Computed values

Formula; Symmetry; Case; Method; Remark; Result; expt.
O5SbTa; No. 6; -; GW (G₀W₀@PBEsol); -; calculated band gap 2.64 eV; -
copper dichloride; -; two-dimensional crystal, +2% biaxial strain in its plane; DFT (PBE); doubtful; total magnetic moment per atom 0.33 Bohr magnetons per atom; -
GeMg2O6Zr; No. 146; -; SevenNet-0 (machine-learned potential); without LO-TO splitting; ω_max(Γ) 649 cm-1; -
hafnium(IV) silicate; No. 3; -0.75% uniaxial strain along [010]; r2SCAN meta-GGA; -; "unit cell dimension a 5.716 Å; unit cell dimension b 6.109 Å; lattice parameter c 9.495 Å; mass per unit volume 4.068 g/cm3; average nearest-neighbour interatomic distance 1.701 Å; smallest first-neighbour distance of silicon 1.615 Å"; unstrained HfSiO4 (phase not stated): density 6.97 g/cm³
BaSrTi2O6; Fm-3m; +1.5% biaxial strain in the (110) plane, other dimensions held; DFT (PBE); -; "average nearest-neighbour interatomic distance 2.175 Å; smallest first-neighbour distance of strontium 2.821 Å; maximum first-shell bond length around strontium 2.863 Å"; -
Lu-123 (Ba2Cu3LuO7); -; -; DFT (PBEsol); -; heat of formation -1.92 eV/atom; -
Al2BiLaO6; No. 132; at 8 GPa; DFT (PBEsol); -; calculated band gap 2.94 eV; -
Co3Rh; No. 221; -; MACE-MPA-0 (machine-learned potential); -; heat of formation 0.05 eV/atom; -
C5Si3; No. 215; -; GW (G₀W₀@PBEsol); -; calculated band gap 2.17 eV; -
MoO3; Pna21; -; DFT-LDA; -; CBM effective mass 0.46 mₑ; -
cadmium dichloride; No. 115; -; PBEsol+D3(BJ); -; calculated lowest direct band-gap energy E_dir 2.787 eV; CdCl2 (R-3m): band gap 6.4 eV (single crystal, near-normal-incidence reflectance)
CaMgH4; P21/m; -1.5% biaxial strain in the (010) plane; DFT (PBE); without LO-TO splitting; ω_max(Γ) 1388 cm-1; -
CaCl2; Fm-3m; +3.38% shear strain between [110] and [001]; DFT (PBEsol); -; static εr 9.9; unstrained CaCl2 (deformed rutile, Pnnm): static permittivity 10.5
AlGa2P3; No. 44; -; DFT (PBEsol); -; calculated lowest direct band-gap energy E_dir 1.860 eV; -
InNi2O6Sb; No. 146; -; SevenNet-l3i5 (machine-learned potential); -; V/N 11.5 Å³/atom; -
Al3GaIn2P6; No. 115; -2% biaxial strain in the (110) plane; DFT (PBEsol); -; "hole effective mass (harmonic mean over directions) 0.259 mₑ; energy relative to the unstrained structure 6.494 meV per atom; ⟨σ∥⟩ (tension positive) -2.424 GPa"; -
BaHfO6Ti2; No. 123; -; MACE-MPA-0 (machine-learned potential); -; V/N 12.2 Å³/atom; -
ordered InSe0.5S0.5; No. 187; P-6m2 order with 0% unlike pairs; PBE+D3(BJ); -; ΔE relative to the P-6m2 ordered structure (33% unlike pairs) -0.753 meV per atom; -
AlCuNi; No. 156; -; EAM (force field); doubtful: it relaxed to a cell whose proportions differ from the given one's by over 8%; lowest zone-center optical phonon frequency (negative if imaginary) 83.71 cm-1; -
zinc-blende copper monochloride; -; -; GFN1-xTB (tight binding); -; V/N 20.9 Å³/atom; volume 19.90 Å³/atom (diffraction)
BiMg2N4V; No. 119; -; DFT (PBEsol); -; V/N 11.1 Å³/atom; -
rhombohedral potassium metaniobate; -; +2% biaxial strain in the (0001) plane; DFT (PBEsol); -; calculated lowest direct band-gap energy E_dir 2.974 eV; -
Al2AsGaSb2; No. 44; at 4.5 GPa; r2SCAN meta-GGA; -; V/N 25.4 Å³/atom; -
PbSSnTe; No. 59; +2.4% uniaxial strain along [001]; DFT (PBE); -; V/N 30.2 Å³/atom; -